crystal & symmetry & case & theory & remark & result & experiment \\
\hline
Y3Sc3C2 & C2/m & C2/m order with 50% unlike pairs & SevenNet-l3i5 (machine-learned potential) & - & ΔE$_{f}$ -0.34 eV per atom & - \\
TaRu2 & P6422 & at 4 GPa & GGA-PBEsol & - & near-Fermi-level density of states (DOS, window half-width ≈ 0.2 eV) 1.155 states/eV per atom & - \\
SiGe & P3m1 & - & GGA-PBEsol & - & hole conductivity effective mass (directional harmonic mean) 0.179 mₑ & - \\
ScBi2SeS3Cl & Cm & -0.75% biaxial strain in the (001) plane & HSE & doubtful: a label or description may not fit the structure that was computed & theoretical bandgap energy 2.53 eV & - \\
LiScRhPt & F-43m & on the lattice of MgScRhPt & PET-MAD-S 1.6 (machine-learned potential) & - & longitudinal wave velocity of the polycrystalline aggregate 3.832 km s⁻¹; transverse sound velocity v$_{t}$ of the polycrystalline aggregate 1.964 km s⁻¹; θ$_{D}$ from the mean sound velocity 260.2 K & - \\
orthorhombic Pt$_{2}$FeCo & Imm2 & - & SevenNet-0 (machine-learned potential) & - & ΔE$_{f}$ -0.11 eV per atom & - \\
cubic sodium oxide & Fd-3m & - & DD-r2SCANH & - & theoretical bandgap energy 4.80 eV & - \\
cubic TiTaCr$_{4}$ & F-43m & - & RPA@r2SCAN & - & ΔE$_{f}$ -0.13 eV per atom & - \\
rhombohedral CdGa$_{4}$P$_{4}$Se & R3m & - & GGA-PBEsol & - & ΔE$_{f}$ -0.39 eV per atom & - \\
triclinic C$_{6}$H$_{7}$FO$_{3}$ & P1 & - & HSE06+D3 & - & lattice parameter c 6.043 Å; volumetric mass density 1.724 g/cm³; nearest-neighbor distance averaged over all atoms 1.164 Å & a = 5.172, b = 5.281, c = 6.082 Å (150 K, X-ray diffraction, on the paper's own axes) \\
monoclinic Ru$_{2}$CuAl$_{6}$ & C2/c & under uniaxial strain of -1% in the [010] direction & r²SCAN & - & unit-cell parameter a 7.180 Å; lattice parameter b 12.23 Å; lattice parameter c 7.132 Å; volumetric mass density 4.814 g/cm³; nearest-neighbor distance averaged over all atoms 2.506 Å; minimum distance from Ru to its nearest neighbors 2.501 Å & - \\
monoclinic Cs$_{2}$SrSnGeTe$_{4}$ & Cm & - & GGA-PBEsol & - & theoretical E$_{g}$ (direct) 0.958 eV & - \\
rhombohedral Pb$_{4}$Sn$_{4}$SeTe$_{7}$ & R3m & - & GGA-PBEsol & - & atomic volume 31.6 Å^3/atom & - \\
K2Au2HfTe4 & C222 & - & HSE & - & theoretical E$_{g}$ (direct) 1.566 eV; optical transition energy (median) 4.493 eV & - \\
GeO2 & P21/c & - & LDA & doubtful & hole conductivity effective mass (directional harmonic mean) 8.236 mₑ & - \\
orthorhombic-I HfO2 & Pbca & +4.5% shear strain between [001] and [010] & PET-OMAD-S (machine-learned potential) & - & energy difference ΔE with respect to the unstrained lattice 9.148 meV/atom; shear stress 5.960 GPa & - \\